DFT results

a hybrid's calculation of manganese's light (HSE06 ΔSCF on r2SCAN+U's structure, scaled to measurement) run on NaNbO(SeO3)2 (Cmc21) finished: Mn⁴⁺ R-line energy = 1.79 eV
a hybrid's calculation of manganese's light (HSE06 ΔSCF on r2SCAN+U's structure, scaled to measurement) run on rhombohedral NaBa3SbO6 (R-3c, rhombohedral), ion: Mn4+ finished: Mn⁴⁺ R-line energy = 1.82 eV
a hybrid's calculation of manganese's light (HSE06 ΔSCF on r2SCAN+U's structure, scaled to measurement) run on TiAs2O7 (C2) finished: Mn⁴⁺ R-line energy = 1.78 eV
a hybrid's calculation of manganese's light (HSE06 ΔSCF on r2SCAN+U's structure, scaled to measurement) run on monoclinic MgInAlO4 (P2/m, monoclinic) finished: Mn⁴⁺ R-line energy = 1.95 eV
a hybrid's calculation of manganese's light (HSE06 ΔSCF on r2SCAN+U's structure, scaled to measurement) run on cubic BaZrO3 (Pm-3m) finished: Mn⁴⁺ R-line energy = 1.85 eV